According to LDA, delafossite silver indium oxide in #166 has a computed max. energy gap near E$_F$ of 0.260 eV and a computed HOMO-LUMO energy gap ΔE$_{HL}$ of 0.260 eV. As measured, it has a band gap of 2.05 eV (3-layer polytype, powder, diffuse reflectance).
According to HSE06, Li3TaSSe3 in R3m has a computed max. energy gap near E$_F$ of 3.638 eV and a computed HOMO-LUMO energy gap ΔE$_{HL}$ of 3.638 eV.
At the HSE06 level, Zn$_2$STe in #160 shows a computed max. energy gap near E$_F$ of 1.269 eV and a computed HOMO-LUMO energy gap ΔE$_{HL}$ of 1.269 eV. In experiments on ZnS0.5Te0.5 (alloy), the band gap is 2.36 eV.
According to HSE06, K$_2$MgH$_4$Cr$_2$O$_{10}$ in #2 has a computed max. energy gap near E$_F$ of 4.436 eV and a computed HOMO-LUMO energy gap ΔE$_{HL}$ of 4.436 eV.
At the PBEsol level, the neutral Te vacancy (V$_\text{Te}$) (site 3 of 4) in MgCd$_6$Se$_3$Te$_4$ in #160 (simulation box of 42 atoms) shows a computed max. energy gap near E$_F$ of 0.504 eV and a computed HOMO-LUMO energy gap ΔE$_{HL}$ of 0.504 eV.
According to DD-r2SCANH, Ga substituting for Y in YAlN2 in Pna21 (1 in 8) has a computed max. energy gap near E$_F$ of 4.520 eV and a computed HOMO-LUMO energy gap ΔE$_{HL}$ of 4.520 eV.
At the GW (G₀W₀@r2SCAN) level, neutral P on the As site (P$_\text{As}$) (site 3 of 4) in Ga$_8$P$_3$As$_4$Sb in #6 (simulation box of 32 atoms) shows a computed max. energy gap near E$_F$ of 1.335 eV and a computed HOMO-LUMO energy gap ΔE$_{HL}$ of 1.335 eV.
At the optB88-vdW level, the neutral Te vacancy (V$_\text{Te}$) (site 1 of 2) in ScSb$_3$Se$_4$Te$_2$ in #1 (simulation box of 30 atoms) shows a computed max. energy gap near E$_F$ of 0.572 eV and a computed HOMO-LUMO energy gap ΔE$_{HL}$ of 0.572 eV.
At the LDA level, CdI2-type silicon disulfide in #164 shows a computed max. energy gap near E$_F$ of 1.221 eV and a computed HOMO-LUMO energy gap ΔE$_{HL}$ of 1.221 eV.
At the DSH level, ZnO (zinc oxide) shows a computed max. energy gap near E$_F$ of 3.220 eV and a computed HOMO-LUMO energy gap ΔE$_{HL}$ of 3.220 eV. Experimentally, it has a band gap of 3.2 eV (300 K).
According to PBEsol, NaLiSeO4 in I-4 has a computed max. energy gap near E$_F$ of 4.070 eV and a computed HOMO-LUMO energy gap ΔE$_{HL}$ of 4.070 eV.
According to rev-vdW-DF2, the neutral Hf vacancy (V$_\text{Hf}$) (site 2 of 3) in Hf$_3$ZrS$_6$Se$_2$ in #156 (simulation box of 48 atoms) has a computed max. energy gap near E$_F$ of 0.509 eV and a computed HOMO-LUMO energy gap ΔE$_{HL}$ of 0.509 eV.
At the DD-r2SCANH level, neutral Al on the Sb site (Al$_\text{Sb}$) (next to 3 Al and 1 Ga) in GaAl$_4$PSb$_4$ in #8 (simulation box of 30 atoms) (remark: doubtful: the moment doesn't fit the electron count, so bands are partly filled on this k-mesh) shows a computed max. energy gap near E$_F$ of 0.296 eV, a computed HOMO-LUMO energy gap ΔE$_{HL}$ of 0.000 eV, a net spin magnetic moment per cell of 1 Bohr magnetons and a maximum local spin moment of 0.110 Bohr magnetons.
At the PBEsol level, neutral Rb on the Tl site (Rb$_\text{Tl}$) (site 1 of 2) in RbScTl$_2$I$_6$ in #146 (simulation box of 30 atoms) shows a computed max. energy gap near E$_F$ of 2.125 eV and a computed HOMO-LUMO energy gap ΔE$_{HL}$ of 2.125 eV.
At the revTPSS level, Mo substituting for Mg (Mo$_\text{Mg}$) (site 2 of 2) in clinopyroxene magnesium metagermanate (25% Mo substitution) (remark: doubtful: the moment doesn't fit the electron count, so bands are partly filled on this k-mesh) shows a computed max. energy gap near E$_F$ of 1.781 eV and a computed HOMO-LUMO energy gap ΔE$_{HL}$ of 0.000 eV. Experiment gives undoped MgGeO3 (Pbca) an optical gap of 5.68 eV (polycrystal, 295 K, diffuse reflectance).
At the PBEsol level, InGa$_2$AlAs$_4$ in #38 shows a computed max. energy gap near E$_F$ of 0.322 eV and a computed HOMO-LUMO energy gap ΔE$_{HL}$ of 0.322 eV.
According to HISS, Cd$_2$GeAs$_4$ in #62 (remark: doubtful: the k-points may have missed a band edge, or a crossing of bands) has a computed max. energy gap near E$_F$ of 1.065 eV and a computed HOMO-LUMO energy gap ΔE$_{HL}$ of 1.065 eV.
At the PBEsol level, Br substituting for S in Zn5SSe3Te in R3m (1 in 4) shows a computed max. energy gap near E$_F$ of 0.364 eV and a computed HOMO-LUMO energy gap ΔE$_{HL}$ of 0.000 eV.
At the HSE06 level, Bi substituting for Zn in KLiZnO2 in C2/m (1 in 6) shows a computed max. energy gap near E$_F$ of 1.634 eV, a computed HOMO-LUMO energy gap ΔE$_{HL}$ of 1.533 eV, a net spin magnetic moment per cell of 1 Bohr magnetons and a maximum local spin moment of 0.353 Bohr magnetons.
At the HSE06 level, manganese replacing copper in ZnCu₂GeS₃Te in Cm, No. 8 (1 of 8 replaced) (remark: doubtful: the cell isn't fully relaxed) shows a computed max. energy gap near E$_F$ of 0.897 eV, a computed HOMO-LUMO energy gap ΔE$_{HL}$ of 0.000 eV, a net spin magnetic moment per cell of 4.75 Bohr magnetons and a maximum local spin moment of 4.413 Bohr magnetons.
According to HSE06, Ga substituting for Hg (Ga$_\text{Hg}$) in Mg$_2$HgZnTe$_4$ in #115 (1 of 4 replaced) has a computed max. energy gap near E$_F$ of 1.339 eV and a computed HOMO-LUMO energy gap ΔE$_{HL}$ of 0.000 eV.
At the HISS+SOC level, SrPdTe in #194 shows a computed max. energy gap near E$_F$ of 0.740 eV and a computed HOMO-LUMO energy gap ΔE$_{HL}$ of 0.740 eV.
According to r2SCAN, Hf substituting for Zr in AgFeZr2F11 in C2/m (1 in 4) has a computed max. energy gap near E$_F$ of 1.748 eV.
At the HISS level, S substituting for Br (S$_\text{Br}$) in a sheet of RhTeBr (1 of 12 replaced) shows a computed max. energy gap near E$_F$ of 1.331 eV, a computed HOMO-LUMO energy gap ΔE$_{HL}$ of 1.331 eV, a net spin magnetic moment per cell of 1 Bohr magnetons and a maximum local spin moment of 0.434 Bohr magnetons.
According to r2SCAN+rVV10, a freestanding sheet of IrSF has a computed max. energy gap near E$_F$ of 2.197 eV and a computed HOMO-LUMO energy gap ΔE$_{HL}$ of 2.197 eV.
According to r2SCAN, the neutral vanadium vacancy (Vac$_\text{V}$) in Ag$_3$VSe$_4$ in #215 (simulation box of 32 atoms) has a computed max. energy gap near E$_F$ of 0.895 eV and a computed HOMO-LUMO energy gap ΔE$_{HL}$ of 0.000 eV.
At the HSE06 level, the neutral Mg vacancy (V$_\text{Mg}$) in Mg$_8$SiGe$_3$ in #221 (simulation box of 24 atoms) shows a computed max. energy gap near E$_F$ of 0.489 eV and a computed HOMO-LUMO energy gap ΔE$_{HL}$ of 0.000 eV.
At the DD-r2SCANH level, S substituting for Cl (site 1 of 2) in Rb4Cl3Br in I4/mmm (1 in 15) (remark: doubtful) shows a computed max. energy gap near E$_F$ of 4.812 eV.
At the HSE06 level, chalcopyrite cadmium germanium arsenide shows a computed max. energy gap near E$_F$ of 0.443 eV and a computed HOMO-LUMO energy gap ΔE$_{HL}$ of 0.443 eV. Experimentally, it has a band gap of 0.53 eV (0 K).
At the evGW0@r2SCAN level, As substituting for N (As$_\text{N}$) (2-fold site) in CaN$_6$ in #70 (1 of 36 replaced) shows a computed max. energy gap near E$_F$ of 5.223 eV and a computed HOMO-LUMO energy gap ΔE$_{HL}$ of 5.223 eV.
At the SOGGA11-X level, the neutral O vacancy (V$_\text{O}$) (10-fold site) in Ba$_3$SiO$_5$ (tribarium silicate) in #215 (simulation box of 36 atoms) shows a computed max. energy gap near E$_F$ of 4.108 eV and a computed HOMO-LUMO energy gap ΔE$_{HL}$ of 1.663 eV.
At the PBEsol level, I substituting for Cl in ThNCl in P4/nmm (1 in 16) shows a computed max. energy gap near E$_F$ of 2.273 eV and a computed HOMO-LUMO energy gap ΔE$_{HL}$ of 2.273 eV. In experiments on undoped ThNCl (P4/nmm), the band gap is 3.79 eV (UV-vis diffuse reflectance).